At the r2SCAN+rVV10 level, trigonal Mg2Ga2Te2S3 in P-3m1 shows an E_f of -1.0 eV atom⁻¹.
At the DFT (r2SCAN) level, BiRhO3 in I4/m shows an E_f of -1.0 eV atom⁻¹.
According to r2SCAN+rVV10, orthorhombic Ba2Ac2GeSe2S in Pmma has a theoretical E_gap of 0.0 eV.
At the hybrid DFT (HSE06) level, monoclinic BeGa7Al7PbAs16 in C2 shows a crystal density of 4.72 g cm⁻³.
According to DFT (r2SCAN), cubic Laves phase NbCo2 has a crystal density of 8.99 g cm⁻³, an energy relative to the most stable decomposition products of 15 meV/atom, an atomisation energy per atom of 5.36 eV atom⁻¹ and a density of states at the Fermi energy of 0.69 per eV per atom.
As measured, BN (F-43m) has a volume of 5.91 Å³/atom (diffraction). At the r2SCAN+rVV10 level, rhombohedral boron nitride in R3m shows an atomic volume of 6 Å3/atom.
At the DFT (r2SCAN) level, orthorhombic Y2CoCuGa2 in Pmc2_1 shows a theoretical E_gap of 0.0 eV.
At the DFT (r2SCAN) level, monoclinic ordered In0.5Al0.5F2 in C2/c shows an E_f of -3.2 eV atom⁻¹.
According to r2SCAN+U, MgNi2O3 in P4/mmm has an E_f of -1.9 eV atom⁻¹.
At the DFT (r2SCAN) level, RbSrBO3 in P213 shows a shear modulus G of 8 GPa and a Young's modulus (Y) of 23 GPa.
When VSe2 (P-3m1) is measured, the work function is 5 eV (film, 1 layer, 300 K, synchrotron photoemission). At the r2SCAN+rVV10 level, the (120) surface of VSe2 in Pnnm shows a vacuum work function of 5.2 eV.
At the r2SCAN+rVV10 level, a (100) slab of tetragonal Ba5Sn3O in I4/mcm shows a vacuum work function of 2.4 eV.